cesium dibromoiodide [R3̄m], (101̄0) surface plane, 11.1-Å-thick slab
functional: HSE12
calculated minimum direct band gap: 3.351 eV

K₂Pt [Fm3̄m], (110) surface plane, 10.6-Å-thick slab
functional: HISS
calculated minimum direct band gap: 2.250 eV

Ag₂GeS₃ [Cc], (010) surface plane, 18.1-Å-thick slab
functional: DFT-r2SCAN
calculated minimum direct band gap: 1.252 eV
experiment: bulk Ag2GeS3 (Cmc21): smallest direct gap = 2.13 eV (powder, UV-vis diffuse reflectance)

barium chromate [Cmcm], (001) surface plane, 4.0-Å-thick slab
functional: TASK
calculated minimum direct band gap: 3.515 eV
experiment: bulk BaCrO4 (Pnma): band gap = 2.6 eV

Na₂HgF₄ [C2/m], (001) surface plane, 15.3-Å-thick slab
functional: HSEsol
calculated minimum direct band gap: 4.277 eV

GeBi₂S₂Te₂ [R3m]
functional: DFT (LDA)
calculated minimum direct band gap: 0.652 eV

In4GaP5 [I-4m2], (100) surface, 8.2 Å film
functional: HSEsol
calculated minimum direct band gap: 1.926 eV
experiment: bulk Ga0.2In0.8P (alloy, F-43m): band gap = 1.54 eV (single crystal, 300 K, direct, absorption)

Zr₂N₂S [P3̄m1], (112̄0) surface plane, 7.2-Å-thick slab
functional: HLE17
calculated minimum direct band gap: 1.362 eV

FrLuS₂ [P6₃/mmc], (112̄0) surface plane, 7.9-Å-thick slab
functional: DFT-HSE06
calculated minimum direct band gap: 3.143 eV

ordered PbS₀.₂₅Se₀.₇₅ [C2/m], (010) surface plane, 4.3-Å-thick slab
functional: HISS
calculated minimum direct band gap: 2.473 eV

GaAl2B2N5 [Imm2]
functional: DFT-HSE06
calculated minimum direct band gap: 4.112 eV

trirutile MgBi₂O₆
functional: GW (G0W0@r2SCAN)
calculated minimum direct band gap: 1.053 eV
experiment: band gap = 1.61 eV (trirutile)